Experiment gives unstrained TiB2 (P6/mmm) a volume of 8.55 Å³/atom (diffraction). According to RPBE, AlB2-type TiB2 in P6/mmm (-1% biaxial strain in the (11-20) plane) has a volume of 8.6 Å³ per atom. At the PBE+D3(BJ) level, WSSe in P3m1, no. 156 shows a volume of 18.7 Å³ per atom. At the PBEsol level, InGaAlSb3 in P3m1, no. 156 (uniaxial strain ε = +2.25% along [1-100]) shows a computed band gap of 0.00 eV. According to PBE, Li2SrTaNbO7 in Cmmm, no. 65 has a computed band gap of 1.92 eV.